DFT results

* TiTaNbAl [F-43m, no. 216]: PET-OMAD-S (machine-learned potential) longitudinal wave velocity of the polycrystalline aggregate 4.718 km s⁻¹, S-wave velocity of the polycrystalline material 2.030 km s⁻¹, Debye characteristic temperature from elastic data 267.2 K
* BaCu4As2 [Cmmm, no. 65]: r2SCAN+SOC mean atomic volume 18.5 Å^3/atom [measured: BaCu4As2 (R-3m): volume 18.09 Å³/atom (diffraction)]